DFT results

Calculations on monoclinic Ba3Y2Cu2PtO10 [C2/m, #12] (temperature: 300, grain: 50) with Boltzmann equation in r2SCAN+U (remark: without scattering by spins) yield a mean lattice thermal conductivity at 300 K by the Boltzmann equation in r2SCAN+U of 3.59 W/(m K), a lattice thermal conductivity in its worst direction at 300 K by the Boltzmann equation in r2SCAN+U of 2.79 W/(m K), a ratio of the best direction's lattice thermal conductivity to the worst's at 300 K by the Boltzmann equation in r2SCAN+U of 1.46 and a mean lattice thermal conductivity in r2SCAN+U at 300 K in grains of 50 nm of 2.3 W/(m K).
Calculations on orthorhombic PdSnSe2 [Pmn2_1, #31] with the Boltzmann equation for a metal (on r2SCAN's electron-phonon coupling, with PBEsol's spin-orbit correction) yield a mean free path of electrons at 300 K in r2SCAN, with any correction for spin-orbit coupling of 8.9 nm, a phonon-limited resistivity at 300 K in r2SCAN, with any correction for spin-orbit coupling of 47.11 μΩ cm, a resistivity at 300 K of a square wire 8 nm wide in r2SCAN, with any correction for spin-orbit coupling of 37.3 μΩ cm, a Drude lifetime of the electrons at 300 K in r2SCAN, with any correction for spin-orbit coupling of 19.6 fs, a ratio of the highest to the lowest resistivity by direction of 6.08 and a phonon-limited resistivity at 300 K along the best direction of 24.83 μΩ cm.
With r2SCAN, we obtain for InNb3O9 [Cc] a bulk modulus of 126 GPa.
With HSE06, we obtain for tetragonal Sr2Ca2Sb2O [I4/mmm, #139] an energy of formation of -1.8 eV/atom.
Calculations on Tm3CS2 [Immm] with r2SCAN yield a volume of 19 Å³/atom.
Calculations on CdSiP2 [I-42d] with a model fitted to full electron-phonon transport (PBEsol, on bands fitted to HSE06's, with spin-orbit coupling) yield a best power factor with holes, as a mean over directions, by a model fitted to full matrix elements of 11 μW/(cm K²) and a best power factor with electrons, as a mean over directions, by a model fitted to full matrix elements of 14 μW/(cm K²).
With r2SCAN, we obtain for hexagonal Sc3PdAl3Si2 [P-62m, #189] a shear modulus of 77 GPa and a Young's modulus of 190 GPa.
With r2SCAN+rVV10, we obtain for the (130) surface of CsLa2AgS4 [Cmcm] (remark: may be polar) a surface energy of 0.7 J/m2.
Calculations on cubic Cu3HfTe4 [P-43m, #215] with r2SCAN+rVV10, for the best-conducting or the mean polarisation (remark: above a zero of ε1 at 1.02 eV that is too damped to count) yield an energy of the lowest plasmon for the best-conducting or the mean polarisation of 16.10 eV.
Calculations on MgS2O7 [P-1] with HSE06 yield a computed least direct gap of 7.94 eV, a density of 2.42 g/cm³ and an energy above competing phases of -81 meV/atom.
Calculations on the monoclinic Sr3Ge2N2 (20-1) surface [P2_1/m, #11] with r2SCAN yield a work function of 2.9 eV.
Calculations on Bi2O2(C4O4) [C2/m] with r2SCAN yield a bulk modulus of 39 GPa.
With r2SCAN, we obtain for tetragonal TiPt2Cu [I4/mmm, #139] a spin polarisation of the current, negative for the minority spin of 0.00 %, a lowest plasma frequency of any direction of 3.98 eV, a highest plasma frequency of any direction of 6.21 eV, a resistivity times mean free path of 12.2 10⁻¹⁶ Ω m², a resistivity times mean free path, along the best axis of 7.3 10⁻¹⁶ Ω m² and a resistivity times mean free path, along the worst axis of 18.2 10⁻¹⁶ Ω m².
Calculations on tetragonal Ba3ZnON2 [P4/mmm, #123] with r2SCAN yield a net moment of 0.0 μB/atom.
Calculations on orthorhombic SiTe (silicon monotelluride) [Cmc2_1, #36] with vdW-DF-cx yield a density of 4.71 g/cm³ and an energy above competing phases of 36 meV/atom.
Calculations on monoclinic LuZnGaO4 [P2/m, #10] with r2SCAN yield an energy of formation of -2.6 eV/atom.
Calculations on hexagonal Sc2BiAs [P6_3/mmc, #194] with r2SCAN+rVV10 yield an energy of formation of -1.2 eV/atom.
With r2SCAN+rVV10, we obtain for orthorhombic PrSmS3 [Pnma, #62] a volume of 23 Å³/atom.
With HSE06, we obtain for tetragonal ordered AlAs0.5P0.5 [P-4m2, #115] a computed least direct gap of 2.11 eV and a computed band gap with spin-orbit coupling of 1.82 eV.
With DD-r2SCANH with spin-orbit coupling, we obtain for chalcopyrite magnesium silicon arsenide [I-42d, #122] a computed band gap of 2.0 eV. Experimentally, it has an optical gap of 1.83 eV (at an unstated temperature).
Calculations on orthorhombic Ca7Tl3O2 [Cmmm, #65] with r2SCAN, from the optical spectrum yield a plasma energy of the free electrons of 2.45 eV.
With HSE06, we obtain for Y3GaO6 [Cmc21] a computed band gap of 5.5 eV. Measurements on it find a band gap of 5.49 eV (powder, UV-visible absorption).
With r2SCAN+rVV10, we obtain for cubic SrSn3Se4 [Pm-3m, #221] a net moment of 0.0 μB/atom.
With r2SCAN, we obtain for trigonal Ti3Cu4Al2 [P-3m1, #164] a volume of 14 Å³/atom.
Calculations on orthorhombic K2TeOF4 [Cmcm, #63] with HSE06 yield a computed band gap of 6.4 eV.
Calculations on 2H-SnS2 [P-3m1] with r2SCAN+rVV10 yield a lattice thermal conductivity along a at 300 K by the Boltzmann equation in r2SCAN of 16.15 W/(m K), a lattice thermal conductivity along b at 300 K by the Boltzmann equation in r2SCAN of 16.15 W/(m K), a lattice thermal conductivity along c at 300 K by the Boltzmann equation in r2SCAN of 2.32 W/(m K), a free path beyond which half of the heat is carried at 300 K by the Boltzmann equation in r2SCAN of 65.0 nm, a mean lattice thermal conductivity with one isotope of each element at 300 K by the Boltzmann equation in r2SCAN of 11.76 W/(m K) and a share of the heat-carrying phonons' scattering that is by four-phonon collisions at 300 K by the Boltzmann equation in r2SCAN of 4.0 %. When SnS2 (P-3m1) is measured, the thermal conductivity is 3.45 W/(m K) (nanostructure, 16 nm, in the basal plane, 295 K, microfabricated thermoelectric measurement platform).
With Boltzmann equation in the hybrid HSE06, we obtain for orthorhombic MgTa2O6 (magnesium ditantalate) [Pbcn, #60] a share of the lattice thermal conductivity that is tunnelling between modes at 300 K by the Boltzmann equation in HSE06 of 12.57 %, a ratio of the best direction's lattice thermal conductivity to the worst's at 300 K by the Boltzmann equation in HSE06 of 1.64, a lattice thermal conductivity in HSE06 at 300 K in the worst direction of 3.51 W/(m K), a mean width of the phonons, as a share of their frequency, at 300 K by the Boltzmann equation in HSE06 of 2.27 % and a mean lattice thermal conductivity at 300 K by the Boltzmann equation in HSE06 of 4.84 W/(m K).
With Boltzmann equation in r2SCAN+rVV10, we obtain for Rb2Te2 [P-62m] a mean width of the phonons, as a share of their frequency, at 300 K by the Boltzmann equation in r2SCAN of 10.28 %.
With PBEsol, we obtain for Ruddlesden-Popper Ca3Ti2O7 (compare: mixture) a volume in PBEsol of 11.76 Å³ per atom and a formation energy in PBEsol of -3.209 eV per atom. Experiment gives it a formation enthalpy of -3950.5 kJ/mol (298 K).
With r2SCAN, we obtain for the hexagonal Nb5Ge3C (0001) surface [P6_3/mcm, #193] a work function of 3.7 eV.
Calculations on tetragonal CoIr3 [I4/mmm, #139] with PBEsol yield a volume of 13 Å³/atom.
With r2SCAN+rVV10, we obtain for cubic AuSbAs [P2_13, #198] an energy of formation of 0.0 eV/atom.